DFT results

ordered Mg0.5Zn0.5O in P3m1, trigonal | revPBE | V/N 13 Å3/atom
NiTe in P63/mmc, hexagonal, with the lattice vectors of TiTe | DFT (PBE) | magnetic moment 0.0 μB/atom
ZnCoF4 in Cmmm, orthorhombic | DFT (PBEsol) (remark: without LO-TO splitting) | highest optical phonon frequency at Γ 505 cm^-1
SiO2 in Pccn | r2SCAN meta-GGA | me* 0.52 m0; vs measured: SiO2 (amorphous): electron mass 0.5 m_e (film, tunnelling effective mass, thermally grown thin oxide, Fowler-Nordheim tunnelling)
InSe in I4/mcm, tetragonal | r2SCAN meta-GGA | computed bandgap energy 0.2 eV; vs measured: InSe (phase not stated): band gap 1.32 eV (0 K)
BaAlSiH in P3m1, +0.5% biaxial strain in the (0001) plane | rSCAN | me* 0.29 m0
ZnGaPS in R3m, rhombohedral, -1% biaxial strain parallel to (0001) | DFT (PBEsol) | V/N 19 Å3/atom
Ca2MgPdCd in Imm2, orthorhombic | DFT (PBEsol) | density of states within about 0.2 eV of the Fermi energy 0.596 states/eV per atom
Co3PtSi8 in Cmmm, orthorhombic, at p = 4 GPa | GFN1-xTB (tight binding) | V/N 14 Å3/atom
cubic SrTiO3 in Pm-3m | DFT (PBEsol) | average ε∞ 6.378; vs measured: electronic permittivity 6.2 (square of refractive index)
ZnTe in P6422, hexagonal, +2.25% biaxial strain parallel to (0001) | DFT (PBEsol) (remark: doubtful: the gap is so narrow that the bands may be crossed or inverted) | computed smallest direct gap 0.052 eV; vs measured: unstrained ZnTe (zinc blende, F-43m): band gap 2.25 eV
Na2PtO2 in Immm, -2.4% biaxial strain in the (001) plane | PET-OMAD-S (machine-learned potential) | frequency of the lowest Γ-point optical mode (negative values denote imaginary frequencies) 130.3 cm^-1
orthorhombic La2Ti2O7 in Cmc21, orthorhombic | r2SCAN meta-GGA | longest La–neighbour distance in the first coordination sphere 3.082 Å
Z phase (NbCrN), (001) plane strained biaxially by +2.4%, remaining dimensions unchanged | DFT (PBE) | density of states within about 0.2 eV of the Fermi energy 0.446 states/eV per atom | strain energy 28.22 meV atom⁻¹ | avg. in-plane stress (+ = tension) 15.98 GPa
ZnB2CSi in Pmn21, orthorhombic, uniaxial strain ε = +2.4% along [100] | DFT (PBEsol) | V/N 13 Å3/atom
La2NiO4 in Fmmm, orthorhombic | PET-OMat-S (machine-learned potential) | V/N 14 Å3/atom; vs measured: La2NiO4 (Cmce): volume 13.44 Å³/atom (diffraction)
rock-salt YN in Fm-3m, +1.6% uniaxial strain along [110], other dimensions held | DFT (PBE) (remark: without LO-TO splitting) | highest optical phonon frequency at Γ 185 cm^-1
anatase TiO2 in I41/amd, tetragonal | r2SCAN meta-GGA | me* 0.63 m0; vs measured: electron mass 1 m_e (anatase, single crystal)
InGa3Se3S in P3m1 | PBE+D3(BJ) | elastic stiffness coefficient c13 10.26 GPa | elastic stiffness coefficient c33 37.84 GPa | elastic stiffness coefficient c44 9.09 GPa
NbWAl6 in P4/mmm, tetragonal | PET-MAD-S 1.6 (machine-learned potential) | V/N 15 Å3/atom
CrAlF5 in Immm, orthorhombic, with the lattice vectors of CrGaF5 | RPBE | magnetic moment 0.6 μB/atom
ScZrMn12P7 in Pm, monoclinic | DFT (PBE) | maximum atom-resolved spin moment 2.520 μB
2H-SnS2 in P-3m1, at 4.5 GPa | PBE+D3(BJ) | computed bandgap energy 0.8 eV; vs measured: SnS2 (P-3m1): band gap 2.22 eV (single crystal, n-type, grown by chlorine vapor transport)
rutile SnO2 in P42/mnm, tetragonal | MACE-MPA-0 (machine-learned potential) | frequency of the lowest Γ-point optical mode (negative values denote imaginary frequencies) 112.3 cm^-1